{"formula": "cubic AlB3Sb4", "sg": "P-43m, No. 215", "xc": "DFT-PBE", "ΔE_mix vs. F-43m BSb and F-43m AlSb [meV atom⁻¹]": 176.6}
{"formula": "RuIrGaAl", "sg": "P4mm", "case": "(110) surface, 6.3 Å film", "xc": "PET-OMat-S (machine-learned potential)", "specific surface energy [J/m^2]": 1.82}
{"formula": "monoclinic Ta2PdS6", "sg": "C2/m, No. 12", "case": "two-dimensional structure, 1-layer-thick film", "xc": "WC", "calculated energy gap [eV]": 0.00, "lab value": "Ta2PdS6 (C2/m): band gap 0.82 eV (nanostructure, 3 layers)"}
{"formula": "cubic RuTi", "sg": "Pm-3m, No. 221", "xc": "DFT (r2SCAN)", "average DOS within approximately ±0.2 eV of the Fermi level [states/eV per atom]": 0.228, "⟨vF⟩ [10⁵ m/s]": 7.837}
{"formula": "cubic Na7LiSe4", "sg": "P-43m, No. 215", "xc": "DFT-PBE", "V/N [A^3/atom]": 25.8}
{"formula": "tetragonal bismuth oxyselenide(100) slab", "sg": "I4/mmm, No. 139", "case": "3.9 Å thin film", "xc": "PBE+D3(BJ)", "remark": "doubtful: it includes the strain energy of another functional's geometry", "specific surface energy [J/m^2]": 0.63}
{"formula": "rhombohedral ZrVC2(11-20) slab", "sg": "R-3m, No. 166", "case": "7.8 Å thin film", "xc": "DFT-PBEsol", "average DOS within approximately ±0.2 eV of the Fermi level [states/eV per atom]": 0.371}
{"formula": "rhombohedral HfTiC(11-20) slab", "sg": "R3m, No. 160", "case": "6.3 Å thin film", "xc": "DFT-PBEsol", "work function φ [eV]": 3.21}
{"formula": "triclinic Hg2ZnTe3", "sg": "P1, No. 1", "case": "neutral vacancy on the tellurium sublattice (site 3 of 6), 24-atom host supercell", "xc": "DFT-PBEsol", "calculated maximum gap around the Fermi energy [eV]": 0.248, "calculated occupied-unoccupied gap [eV]": 0.248}
{"formula": "monoclinic manganese(II) phosphide", "sg": "C2/m, No. 12", "case": "neutral vacancy on the phosphorus sublattice (7-fold site), 30-atom host supercell", "xc": "DFT-PBE", "average DOS within approximately ±0.4 eV of the Fermi level [states/eV per atom]": 0.894, "spin polarization near the Fermi level [%]": -9.12, "net spin magnetization integrated over the cell [μ_B]": 30.65, "maximum local spin moment [μ_B]": 3.010}
{"formula": "KAuCl4", "sg": "I4/mcm", "case": "(100) surface, 3.5 Å film", "xc": "PW91", "E_vac − E_CBM [eV]": 5.11}
{"formula": "Al2O3", "sg": "R3m", "case": "Zn substituting for Al (6-fold site), 1 in 14", "xc": "DFT (r2SCAN)", "substitution energy [eV]": 5.66}
{"formula": "rhombohedral Bi2MnFeO6", "sg": "R3, No. 146", "xc": "DFT-PBEsol", "maximum local spin moment [μ_B]": 3.475}
{"formula": "trigonal W2Ta(10-10) slab", "sg": "P-3m1, No. 164", "case": "3.9 Å thin film", "xc": "DFT-PBEsol", "average DOS within approximately ±0.2 eV of the Fermi level [states/eV per atom]": 1.224}
{"formula": "SnHfO4", "sg": "Cmmm", "xc": "DFT (r2SCAN)", "calculated maximum gap around the Fermi energy [eV]": 2.986, "calculated occupied-unoccupied gap [eV]": 2.986}
{"formula": "P2Te3", "sg": "Pnma", "case": "(010) surface, 3.8 Å film", "xc": "DFT-PBE", "mean nearest-neighbour (NN) spacing [angstrom]": 2.524, "slab thickness d between the centres of the outermost atoms [angstrom]": 3.402, "minimum distance between any two atoms [angstrom]": 2.518}
{"formula": "B2NP", "sg": "R3m", "case": "(11-20) surface, 5.8 Å film", "xc": "DFT-PBEsol", "mean nearest-neighbour (NN) spacing [angstrom]": 1.573, "slab thickness d between the centres of the outermost atoms [angstrom]": 5.458, "minimum distance between any two atoms [angstrom]": 1.433}
{"formula": "Ge2Si3O10", "sg": "C2", "case": "neutral Si vacancy (site 1 of 2), 30-atom cell, from the pure elements", "xc": "DFT (r2SCAN)", "remark": "doubtful: it includes the strain energy of another functional's geometry", "E_form [eV]": 13.09}
{"formula": "trigonal Mo4S3Te5", "sg": "P3m1, No. 156", "case": "neutral interstitial oxygen, 36-atom host supercell", "xc": "rev-vdW-DF2", "largest displacement of a host atom [angstrom]": 1.662}
{"formula": "tetragonal MgZnO2(110) slab", "sg": "P4/mmm, No. 123", "case": "12.7 Å thin film", "xc": "DFT (LDA)", "remark": "doubtful: it includes the strain energy of another functional's geometry", "specific surface energy [J/m^2]": 1.07}
{"formula": "trigonal Al2AsSb", "sg": "P3m1, No. 156", "xc": "DFT-PBEsol", "remark": "doubtful: the gap is so narrow that the bands may be inverted", "hole effective mass mh* harmonically averaged over directions [m0]": 0.220}
{"formula": "Cd2SeTe", "sg": "R3m", "case": "(11-20) surface, 8.9 Å film", "xc": "DFT-PBEsol", "specific surface energy [J/m^2]": 0.26}
{"formula": "orthorhombic SrAg2", "sg": "Imma, No. 74", "xc": "r²SCAN+rVV10", "average DOS within approximately ±0.4 eV of the Fermi level [states/eV per atom]": 0.378}
{"formula": "antifluorite lithium selenide", "sg": "Fm-3m, No. 225", "case": "neutral vacancy on the selenium sublattice, 48-atom host supercell", "xc": "DFT (LDA)", "calculated maximum gap around the Fermi energy [eV]": 1.588, "calculated occupied-unoccupied gap [eV]": 1.325}